DFT results

| Formula | Space group | Case | Functional | Remark | Result | lab value |
|---|---|---|---|---|---|---|
| GeHf2SiTe8 | Pmmm | - | PBEsol | - | cell volume per atom 30.8 Å³ per atom | - |
| ordered In0.5Ga1.5O3 | Cm | (001) biaxial strain, ε∥ = +4.5%, ε⊥ = 0 | HSE06@PBE | - | calculated band gap 2.52 eV | In0.5Ga1.5O3 (alloy): band gap = 4.55 eV (film) |
| GeO8Si2Sn | C2 | uniaxial strain ∥ [100]: +2%, transverse dimensions constant | PBE | - | hole effective mass mh* harmonically averaged over directions 3.475 m_0; energy relative to the unstrained structure 0.430 meV per atom; longitudinal stress in uniaxial tension (+) or compression (−) 0.668 GPa | - |
| Cs4Se4Ti | P-43m | - | PBEsol | - | shear modulus (VRH average) 6.53 GPa; aggregate Young's modulus Y (VRH) 16.86 GPa; C11 25.31 GPa; C12 7.49 GPa; C44 5.29 GPa | - |
| NaI | Fm-3m | - | SevenNet-0 (machine-learned potential) | without LO-TO splitting | highest phonon wavenumber at q = 0 (without LO–TO splitting) 96 cm^-1 | NaI (Fm-3m): highest zone-centre phonon = 115 cm⁻¹ (film, far-infrared transmission) |
| Ga3PSb2 | P3m1 | external pressure of 1.5 GPa | PBE | - | cell length a 4.177 Å; unit-cell parameter c 20.70 Å; ρ 5.134 g/cm3; avg. NN distance rNN 2.523 Å; d_min(Sb–first shell) 2.601 Å; longest center-to-vertex distance in the Sb coordination polyhedron 2.679 Å | - |
| SiGe5N8 | Pm | +1.5% biaxial strain in the (010) plane | BLYP | doubtful | hole effective mass mh* harmonically averaged over directions 3.101 m_0 | - |
| Ga3NPAs | P3m1 | +3.6% biaxial strain in the (11-20) plane | LDA | - | cell volume per atom 18.5 Å³ per atom | - |
| BrNi3PSb2 | C2 | +1.5% uniaxial deformation along [100] | PBEsol | - | calculated band gap 0.00 eV | - |
| HfS6Zr2 | I4/mmm | - | PBE | - | ρ 5.023 g/cm3; avg. NN distance rNN 2.701 Å; cell length a 4.417 Å; unit-cell parameter c 18.75 Å; mean S-site bond distance (CN = 4) 2.705 Å | - |
| AlGa5N6 | R3 | - | PBE+D3 | doubtful: it includes the strain energy of another functional's geometry | formation energy per atom -0.73 eV per atom | - |
| chromium tantalate | I4_1md | spin polarisation off | PBE | doubtful: it includes the strain energy of another functional's geometry | total energy with respect to the ferromagnetically initialized calculation 1546 meV per Cr atom | - |